Computed values

Measurements on BN (hexagonal (layered), P63/mmc) find a smallest direct gap of 6.42 eV (film, 300 K, photocurrent excitation spectroscopy).
Task: estimate the WC result for BN [F-43m, cubic] (+1.5% [110]/[001] shear strain).
Answer: calculated smallest direct gap 8.543 eV

In experiments on unstrained O3RuSr (Pnma), the volume is 12.08 Å³/atom (diffraction).
Q: What does r²SCAN give for O₃RuSr [I4/mcm, tetragonal] ((110)-plane biaxial strain: +0.5%)?
A: The volume is 12.2 Å³/atom.

Q: What does r²SCAN give for MoN₃Ta₂ [R32, rhombohedral]?
A: The lattice constant a is 5.058 Å, the lattice constant c is 8.567 Å, the density is 13.12 g/cm³ and the mean distance to the nearest neighbour is 2.201 Å.

Q: What does HSEsol give for O₄PtZr [I4₁md, tetragonal]?
A: The lowest optical phonon at the zone centre (negative if imaginary) is 100.6 cm⁻¹.

Task: estimate the MS2 result for Ca₂SnTe₃ [P-3m1, trigonal] (remark: doubtful: it includes the strain energy of another functional's geometry).
Answer: formation energy -1.20 eV/atom

Q: What does PBEsol+U give for KLaSn2O6 [Imm2]?
A: The electron effective mass is 0.41 m_e.

Q: What does HISS+SOC give for In2GaAs2Sb [P-3m1]?
A: The density of states within about 0.2 eV of the Fermi level is 0.408 states/eV per atom.

Task: estimate the BEEF-vdW result for IrRuW₂ [Cmmm, orthorhombic] (remark: doubtful).
Answer: mean Fermi velocity 5.474 10⁵ m/s

Q: What does AM05 give for GeLi₂MoN₄ [I-4, tetragonal] ((001)-plane biaxial strain: +1%)?
A: The calculated band gap is 1.51 eV.

Q: What does r²SCAN give for NNbV [P31m, trigonal]?
A: The lattice constant a is 5.102 Å, the lattice constant c is 4.764 Å, the density is 7.323 g/cm³ and the mean distance to the nearest neighbour is 2.052 Å.

Task: estimate the SOGGA result for Hf₂Hg₃In₆La [C2/m, monoclinic].
Answer: formation energy -0.29 eV/atom

Task: estimate the r2SCAN+rVV10 result for Ag2GeTe2S [Cmc21].
Answer: volume 27.4 Å³/atom